DFT results

Crystal  Space group  System  Theory  Theoretical band gap [eV]  expt.
BaSr$_{2}$TiSn$_{2}$O$_{9}$  #164  -  DFT (PBEsol)  2.48  -
Ge$_{2}$SiC  #156  -  PBE+D3(BJ)  0.00  -
rock-salt InN  Fm-3m  (001) surface, 11.8 Å film  DFT (PBE)  0.00  bulk InN (phase not stated): band gap = 0.7 eV (approximate, revised value)
ScBiSb$_{2}$Se$_{2}$Te$_{4}$  -  two-dimensional structure  HSE06 hybrid DFT  1.34  -
BiInI2Br4  P1  -  PBE0@PBE  3.48  -
HfFePb  #189  -  DFT (PBE)  0.00  -
HfTeS2  P21/m  sheet, 2 layers  r²SCAN+rVV10  0.00  -
GaAlO$_{3}$  -  (100) thin film, about 12 Å thick, orientation given in the ordered crystal's axes, with indium in place of the outermost aluminum  HSE06@PBE  3.82  -
Mn$_{3}$ZnF$_{8}$  #10  -  HSEsol  3.59  -
beta-copper monochloride  -  -  BLYP  0.66  CuCl (F-43m): band gap = 3.4 eV (0 K)
wurtzite AlP  P63mc  (10-10) surface, 6.7 Å film  r2SCAN meta-GGA  2.12  bulk AlP (zinc blende, F-43m): band gap = 2.43 eV (298 K)
InGaZnO4  R3m  (11-20) surface, 6.6 Å film  r2SCAN meta-GGA  2.11  bulk InGaZnO4 (R-3m): band gap = 3.5 eV (single crystal)
InAlSbAs  #156  -  HSE06 hybrid DFT  0.72  -
CaCdF$_{4}$(101)  #123  6.4 Å thick  PBE0@PBE  7.13  -
CdZnTeSe  #25  -  revPBE  0.53  -
CoCl$_{2}$ (cobaltous chloride)  #164  two-dimensional structure, 3 monolayers  HSEsol  3.80  CoCl2 (R-3m): band gap = 3.9 eV (film, 1 layer, scanning tunnelling spectroscopy at low temperature)